Computed values

| Crystal | Symmetry | Theory | Average volume per atom [Å3/atom] | observed |
|---|---|---|---|---|
| Cu3Mn | I4/mmm | DFT (r2SCAN) | 12.3 | - |
| MgPbRb2Cl6 | Fm-3m | r2SCAN+rVV10 | 29.5 | - |
| aluminium selenide | Imm2 | r2SCAN+rVV10 | 24.8 | Al2Se3 (Cc): volume = 24.63 Å³/atom (diffraction) |
| YNi2Sb2 | P4/nmm | DFT (r2SCAN) | 19.2 | - |
| CdCa2Sb2 | Pnma | r2SCAN+rVV10 | 29.3 | volume = 29.25 Å³/atom (120 K, diffraction) |
| PtZn2Na3O6 | C2/m | DFT (r2SCAN) | 10.8 | - |
| BiZn4Au3Ba2 | P-4m2 | DFT (r2SCAN) | 23.8 | - |
| Zn2Mg3Sr2 | C2/m | DFT (r2SCAN) | 27.2 | - |
| CrFe4Pd15 | P4/mmm | DFT (r2SCAN) | 14.5 | - |
| InNpSnCl6 | P-31c | r2SCAN+U | 34.2 | - |
| Y3GeC | Pnma | DFT (r2SCAN) | 22.4 | - |
| Ca3Cu6Zn2 | Im-3m | DFT (r2SCAN) | 17.4 | - |
| Y6As5P | C2/m | DFT (r2SCAN) | 24.4 | - |
| CuPdTa3 | I4mm | DFT (r2SCAN) | 16.1 | - |
| AuIrS2 | R-3m | DFT (r2SCAN) | 19.2 | - |
| Zn3IrSr | P4/nmm | DFT (r2SCAN) | 20.7 | - |